Computed values

compound; space group; case; functional; remark; result; experiment
Cu3F2Br4; I4/mmm, #139; -; PBE; -; "density 4.319 g cm⁻³; average nearest-neighbour interatomic distance 2.196 Å; unit-cell edge length a 7.376 Å; mean distance between the Cu site and its first-shell neighbors 2.170 Å"; -
ordered Hf0.75Zr0.25N; Cmmm, #65; -; r2SCAN+D3(BJ)-ATM; -; Debye temperature from elastic constants 536.0 K; -
Co2NiAg; P3m1; -; PBEsol; -; "unit-cell edge length a 2.575 Å; c-axis lattice parameter 16.84 Å; density 9.769 g cm⁻³; average nearest-neighbour interatomic distance 2.467 Å; shortest Ag nearest-neighbour distance 2.575 Å; first-shell Ag bond distance (max.) 2.744 Å"; -
W2Mo2S5Se3; P3m1, #156; -; GFN1-xTB (tight binding); -; volume per atom 18.1 Å³ per atom; -
Pb2ZrSnO6; P4mm, #99; -; MACE-MPA-0 (machine-learned potential); -; volume per atom 14.7 Å³ per atom; -
HgZnSeTe; Pmm2; -; r2SCAN; -; calculated Eg^dir 0.191 eV; -
Nb2CN; C2/m, #12; -3% (001) biaxial strain; PET-OMat-S (machine-learned potential); -; volume per atom 10.9 Å³ per atom; -
AuSn8Sb; C222, #21; at 8 GPa; PBE; -; volume per atom 25.0 Å³ per atom; -
ordered WSe1.75Te0.25; P3m1, #156; +3% (0001) biaxial strain; PBE0@PBE; -; calculated Eg^dir 2.027 eV; -
Hf2ZrNbO8; Pmm2; +1.6% biaxial strain in the (001) plane; PBEsol; -; "strain energy per atom 9.744 meV per atom; average in-plane normal stress (+ tensile, − compressive) 9.181 GPa"; -
Ga4Sb3N; P-43m; -; PBEsol; -; N(E) within ~0.2 eV of EF 0.448 states/eV per atom; -
As3N5; Imm2, #44; ε_biax = +2.4% in the (100) plane, all other strains zero; PBEsol+D3(BJ); -; calculated Eg^dir 1.574 eV; -
TaWCo3Cu; R3m, #160; -0.5% (0001) biaxial strain; EAM (force field); -; "strain energy per atom 0.682 meV per atom; average in-plane normal stress (+ tensile, − compressive) -1.661 GPa"; -
SnGeSb2Te5; Cm, #8; -; LDA; -; volume per atom 30.9 Å³ per atom; -
Hf2ZrNb3N6; P3m1; +1% biaxial strain in the (0001) plane; LDA; -; "N(E) within ~0.4 eV of EF 0.385 states/eV per atom; strain energy per atom 3.197 meV per atom; average in-plane normal stress (+ tensile, − compressive) 5.010 GPa"; -
Sb4Se3Te3; -; sheet, +2.25% uniaxial strain along a shortest lattice vector, other dimensions held; LAK; -; conduction band minimum below the vacuum level 4.58 eV; -
Ga4Al3As7; Cm, #8; Cm atomic arrangement with 52% mixed pairs; PBE; -; calculated Eg^dir 0.799 eV; -
Zr4S3SeTe4; P3m1, #156; -; rev-vdW-DF2; -; formation energy -1.25 eV atom⁻¹; -
LuNiF6; P42/mcm, #132; -; PBE+U; -; "unit-cell edge length a 4.762 Å; c-axis lattice parameter 8.261 Å"; -
manganous sulfide (MnS); Fm-3m, #225; -; LDA (VWN); not the ground state; "N(E) within ~0.2 eV of EF 0.693 states/eV per atom; mean magnitude of the group velocity on the Fermi surface 5.490 10⁵ m/s; degree of spin polarisation around EF -24.98 %; highest spin magnetic moment among all atomic sites 3.771 μB"; ordered moment 5 μB (α, for Mn, low temperature, neutron diffraction)
SbCoNi2O6; R3; -; PBE+U; -; highest spin magnetic moment among all atomic sites 1.770 μB; -
Al2InN3; P-3m1, #164; -1% (0001) biaxial strain; PBE; -; strain perpendicular to the (0001) plane 0.297 %; -
zinc-blende AlAs; F-43m; -3% biaxial strain in the (110) plane; r2SCAN; -; "strain energy per atom 21.31 meV per atom; average in-plane normal stress (+ tensile, − compressive) -5.041 GPa"; -
In3GaAl2Sb6; Cm, #8; uniaxial strain ∥ [100]: +2.4%; SevenNet-l3i5+D3(BJ) (machine-learned potential); -; "strain energy per atom 2.526 meV per atom; stress along the uniaxial loading direction (positive for tension) 1.069 GPa"; -
Ge6Si5C; P3m1; -; rSCAN; doubtful: the cell isn't fully relaxed; volume per atom 19.7 Å³ per atom; -
cubic germanium(II) selenide; -; at 2 GPa; PBEsol; -; "unit-cell edge length a 5.502 Å; density 6.045 g cm⁻³; average nearest-neighbour interatomic distance 2.751 Å"; "GeSe (Pnma) at ambient pressure: density 5.6 g/cm³; GeSe (high-temperature cubic B1, Fm-3m) at ambient pressure: a = 5.73 Å"
BaSnTi2O6; Pmm2, #25; -; MACE-MPA-0 (machine-learned potential); doubtful: it relaxed to a cell whose proportions differ from the given one's by over 8%; formation energy -2.86 eV atom⁻¹; -
4H-carborundum; -; at 3 GPa; AM05; -; average high-frequency dielectric constant 7.156; SiC (4H, P63mc) at ambient pressure: electronic permittivity 6.78 (along c)
In2GaTe3; Immm; -; LAK; doubtful: it includes the strain energy of another functional's geometry; formation energy -0.25 eV atom⁻¹; -
zinc monoselenide (ZnSe); P6422, #181; -; Stillinger-Weber (force field); -; minimum optical phonon frequency ω_min at the Γ point (imaginary modes negative) 77.50 cm-1; -
ordered W0.5Mo0.5B; I-4m2, #119; -; MACE-MPA-0 (machine-learned potential); -; volume per atom 10.5 Å³ per atom; -
face-centered cubic elemental magnesium; -; -; PET-MAD-S 1.6 (machine-learned potential); -; volume per atom 22.9 Å³ per atom; Mg (P63/mmc): volume 23.24 Å³/atom (diffraction)